SrCu4Sn2 (space group I4/mcm), (101) surface, 8.4 Å film by rev-vdW-DF2 -> DOS within ~0.2 eV of E<sub>F</sub> 0.408 states/eV per atom
ordered Cd<sub>0.25</sub>Zn<sub>0.75</sub>S<sub>0.5</sub>Te<sub>0.5</sub> (space group P3m1, #156) by PET-MAD-S 1.6 (machine-learned potential) -> softest optical mode frequency at q = 0 (negative if unstable) 36.20 1/cm
CsBr3 (space group Pnma), (010) surface, 13.1 Å film by HSE06 -> surface energy σ 0.05 J/m2
In7GaSe5S3 (space group P3m1) by GW (G₀W₀@r2SCAN) -> calculated largest spacing between adjacent energy levels near the Fermi level 1.330 eV, calculated highest occupied to lowest unoccupied eigenvalue gap 1.330 eV
Hf<sub>2</sub>Ni<sub>4</sub>ZnIn (space group P-3m1, #164) by HSE06 -> DOS within ~0.2 eV of E<sub>F</sub> 0.540 states/eV per atom
NpS2 (space group P4/nmm), (001) surface, 14.9 Å film by PBEsol -> DOS within ~0.2 eV of E<sub>F</sub> 1.906 states/eV per atom, spin polarisation near the Fermi level 85.42 %, highest spin magnetic moment among all atomic sites 3.549 μB
Y<sub>3</sub>PSb<sub>2</sub> (space group I4/mmm, #139) by PET-OMAD-S (machine-learned potential) -> softest optical mode frequency at q = 0 (negative if unstable) 58.59 1/cm
Sc<sub>3</sub>Hf<sub>3</sub>MnTeSe (space group P-6, #174) by MACE-MPA-0 (machine-learned potential) -> E<sub>form</sub> -0.63 eV atom⁻¹
Sc<sub>4</sub>GeO<sub>8</sub> (space group C2/m, #12), v<sub>Sc</sub>[0] (4-fold site), 26 atoms/cell by r2SCAN+D3(BJ)-ATM (remark: doubtful) -> calculated largest spacing between adjacent energy levels near the Fermi level 2.522 eV, calculated highest occupied to lowest unoccupied eigenvalue gap 1.212 eV
ordered GeS<sub>0.25</sub>Se<sub>0.75</sub>, Te<sub>Se</sub> (site 1 of 2) in a sheet, dopant: Te, 8.33% by PBEsol -> vertical distance between the top and bottom atoms 2.932 Å, average nearest-neighbor distance at the 5-coordinate dopant site 2.881 Å, change in the in-plane area per atom 0.913 %
Ag2Al (space group Cm), neutral Ag vacancy (site 1 of 4), 36-atom cell by HSE06 -> DOS within ~0.4 eV of E<sub>F</sub> 0.240 states/eV per atom
A-type Y<sub>2</sub>O<sub>3</sub> (space group P-3m1, #164), (10-11) surface plane, 22.1 Å thin film by r2SCAN+D3(BJ) -> E<sub>vac</sub> − E<sub>VBM</sub> 1.89 eV
Mg<sub>5</sub>IrPt<sub>4</sub> (space group P4/mmm, #123), v<sub>Ir</sub>[0], 40 atoms/cell by r2SCAN -> DOS within ~0.4 eV of E<sub>F</sub> 0.289 states/eV per atom
BaMg<sub>2</sub>AgSi (space group I4mm, #107) by r2SCAN -> E<sub>form</sub> -0.32 eV atom⁻¹
C40 TaSi2 (space group P6422), (11-20) surface, 7.9 Å film by LDA -> WF 4.33 eV [expt.: TaSi2 (P6222): work function 4.71 eV (298 K)]
Ti<sub>2</sub>S<sub>3</sub> (space group P-31c, #163), Ti<sub>i</sub>[0], 40 atoms/cell by PBEsol -> DOS within ~0.4 eV of E<sub>F</sub> 0.662 states/eV per atom
RuBiAs (space group P21/c), (010) surface, 12.9 Å film by HSE06 (remark: doubtful: it includes the strain energy of another functional's geometry) -> surface energy σ 0.85 J/m2
Mg<sub>6</sub>NiO<sub>8</sub> (space group Fm-3m, #225), v<sub>Mg</sub>[0], supercell size: 30 atoms, reference: pure elements by HSE06 (remark: doubtful: it includes the strain energy of another functional's geometry) -> formation enthalpy 9.80 eV
K3BAs2 (space group C2/c) by HSE06 -> calculated lowest direct bandgap 2.393 eV
CaNi<sub>2</sub>Pd<sub>2</sub>Ga<sub>6</sub> (space group Amm2, #38) by AM05 (remark: doubtful: it includes the strain energy of another functional's geometry) -> E<sub>form</sub> -0.53 eV atom⁻¹
ordered Sn<sub>0.25</sub>Ge<sub>0.75</sub>Se<sub>0.875</sub>Te<sub>0.125</sub> (space group Pm, #6), v<sub>Ge</sub>[0] (site 6 of 6), 32 atoms/cell by HSE06 -> calculated largest spacing between adjacent energy levels near the Fermi level 0.794 eV, calculated highest occupied to lowest unoccupied eigenvalue gap 0.000 eV
V2Pt2SSe7 (space group Pm), I substituting for Se (site 2 of 7), 1 in 14 by r2SCAN+D3(BJ) -> substitutional energy -0.12 eV
PtAgCu<sub>5</sub>Al (space group R3m, #160), (11-20) surface plane, 4.2 Å thin film by HSE06 (remark: doubtful) -> DOS within ~0.2 eV of E<sub>F</sub> 0.292 states/eV per atom
BaMn<sub>2</sub>Bi<sub>2</sub> (space group I4/mmm, #139) by PBEsol (remark: not the ground state) -> total magnetic moment per atom 1.58 μ_B/atom
In3GaTe4, sheet by SevenNet-l3i5+D3(BJ) (machine-learned potential) -> E<sub>form</sub> -0.21 eV atom⁻¹
CuAuSn<sub>8</sub> (space group C222, #21) by PBEsol -> E<sub>form</sub> -0.07 eV atom⁻¹
vacancy-ordered double perovskite Rb<sub>2</sub>TeI<sub>6</sub> (space group P4/mnc, #128) by sX-LDA -> calculated largest spacing between adjacent energy levels near the Fermi level 1.839 eV, calculated highest occupied to lowest unoccupied eigenvalue gap 1.839 eV [expt.: optical gap 1.43 eV (optical)]
Ti3Fe2Zn (space group P4/mmm) by r2SCAN -> volume per atom 13.5 Å³ per atom
CrPS<sub>3</sub>Te (space group C2/m, #12) by HISS -> total magnetic moment per atom 0.50 μ_B/atom
Rh5Ni, (110) film, about 8 Å thick ({100} on the underlying cubic axes), with Co for the outermost Ni by r2SCAN -> DOS within ~0.2 eV of E<sub>F</sub> 1.321 states/eV per atom, spin polarisation near the Fermi level -7.75 %, highest spin magnetic moment among all atomic sites 2.264 μB
RuCoNiAl, (100) surface slab, ≈7-Å-thick layer by HSE12s -> DOS within ~0.2 eV of E<sub>F</sub> 0.208 states/eV per atom, spin polarisation near the Fermi level 36.79 %, highest spin magnetic moment among all atomic sites 2.405 μB
ordered W<sub>0.75</sub>Mo<sub>0.25</sub>S<sub>0.5</sub>SeTe<sub>0.5</sub> (space group P3m1, #156), As<sub>Se</sub> (site 3 of 4), 1/12 substitution by rev-vdW-DF2 (remark: doubtful) -> net spin magnetisation per cell 0.321 μB, highest spin magnetic moment among all atomic sites 0.036 μB